Calculated properties

RbLaS2 in R-3m, on the lattice of KLaS2 | r²SCAN | theoretical smallest direct gap 3.075 eV
wurtzite ZnO in P63mc, no. 186, +2.25% biaxial strain in the (0001) plane | PET-OMat-S+D3(BJ) (machine-learned potential) | mean lattice thermal conductivity at 300 K 42.25 W/(m K) | lattice thermal conductivity across the c axis at 300 K 40.54 W/(m K) | lattice thermal conductivity along the c axis at 300 K 45.66 W/(m K) | mean lattice thermal conductivity at 300 K with a single isotope of each element 46.09 W/(m K) [lab value: unstrained ZnO (P63mc): thermal conductivity 54 W/(m K) (single crystal, along c, 300 K); unstrained ZnO (wurtzite, P63mc): thermal conductivity 60 W/(m K) (300 K), thermal conductivity 60 W/(m K) (in the basal plane)]
B3 BeSe, -2.4% uniaxial strain along [110] | SCAN | theoretical band gap 2.87 eV [lab value: unstrained BeSe (F-43m): band gap 4.2 eV]
Sr2ZnN2 in I4/mmm | r²SCAN | electron effective mass 0.36 m_e
D022 TiAl3, at 3 GPa | PBEsol | lowest optical phonon at the zone centre (negative if imaginary) 211.0 cm⁻¹ | resistivity from phonons at 300 K (in the basal plane) 8.958 μΩ cm | resistivity from phonons at 300 K (along c) 9.645 μΩ cm | electron-phonon coupling constant λ 0.154 | electrons' mean free path at 300 K 16.44 nm [lab value: TiAl3 (I4/mmm): resistivity 20 μΩ cm (film, approximate value)]
zinc-blende ZnSe, -2.4% uniaxial strain along [001] | PET-OMAD-S+D3(BJ) (machine-learned potential) | energy relative to the unstrained cell 1.781 meV/atom | uniaxial stress, positive in tension -1.067 GPa
Y3GaN4 in P-4m2, no. 115 | PET-OMAD-S (machine-learned potential) | volume 16.0 Å³/atom
rock-salt KI | PBEsol | lattice constant a 7.015 Å | density 3.195 g/cm³ | mean distance to the nearest neighbour 3.507 Å | mean distance from K to its 6 nearest neighbours 3.507 Å [lab value: a = 7.066 Å, density 3.13 g/cm³ (cubic, specific gravity)]
wurtzite HgS | PBEsol (remark: doubtful) | mean distance to the nearest neighbour 2.547 Å
SrCa2NSb in P4/mmm, no. 123 | PBE0 (remark: doubtful: it includes the strain energy of another functional's geometry) | energy of mixing from Ca3NSb and Sr3NSb in the Pm-3m structure 18.72 meV/atom
L12 TaIr3 | r²SCAN | volume 14.9 Å³/atom [lab value: volume 14.67 Å³/atom (diffraction)]
Li2GeN2 in I4/mmm, no. 139 | r²SCAN | volume 14.5 Å³/atom
c-BAs, +2.4% uniaxial strain along [001] | PBEsol | shear modulus (Hill average) 125.9 GPa | Young's modulus (Hill average) 286.6 GPa | energy relative to the unstrained cell 6.004 meV/atom | uniaxial stress, positive in tension 5.996 GPa | Poisson's ratio (Hill average) 0.138 [lab value: unstrained BAs (cubic, F-43m): shear modulus 128 GPa, Young's modulus 388 GPa (single crystal), Poisson's ratio 0.22]
AgBiTe2 in R-3m, no. 166 | PET-OMAD-S (machine-learned potential) | volume 28.2 Å³/atom [lab value: AgBiTe2 (P-3m1): volume 29.89 Å³/atom (diffraction)]
Ag3Rh in Pm-3m, no. 221 | PET-OMAD-S (machine-learned potential) | volume 15.8 Å³/atom
zinc-blende BP in F-43m, no. 216, +1.5% biaxial strain in the (110) plane | PBEsol | bulk modulus 153 GPa [lab value: unstrained BP (zinc blende, F-43m): bulk modulus 173 GPa (elastic measurements)]
zinc-blende AlP in F-43m, no. 216, +1.6% biaxial strain in the (110) plane | GFN1-xTB (tight binding) | volume 22.0 Å³/atom
ordered Cs0.75Rb0.25H in Pm-3m, no. 221 | PBE+D4 | bulk modulus 10 GPa
alpha-GeTe in R3m, no. 160, -1% biaxial strain in the (0001) plane | PBEsol | transverse speed of sound in a polycrystal 2.331 km/s | elastic Debye temperature 258.8 K [lab value: unstrained GeTe (R3m): Debye temperature 166 K (calorimetric, from liquid-helium-range heat capacity); unstrained GeTe (rhombohedral, R3m): transverse speed of sound 1.959 km/s (ceramic, 300 K, ultrasonic flaw detector)]
AlB2-type HfB2 in P6/mmm | PBE | density of states within about 0.2 eV of the Fermi level 0.102 states/eV per atom
AlBPSb in P3m1, no. 156 | PBEsol (remark: without LO-TO splitting) | highest zone-center phonon 660 cm-1
Na in Im-3m, no. 229, -0.5% biaxial strain in the (110) plane | PET-MAD-S 1.6 (machine-learned potential) | volume 37.4 Å³/atom [lab value: unstrained Na (Im-3m): volume 37.98 Å³/atom (78 K, diffraction)]
CuAu-ordered In0.5Ga0.5P in P-4m2, no. 115, -1% biaxial strain in the (001) plane | PBEsol | strain normal to the (001) plane 0.992 %
MoRu2Al in Fm-3m, no. 225 | LDA | volume 13.6 Å³/atom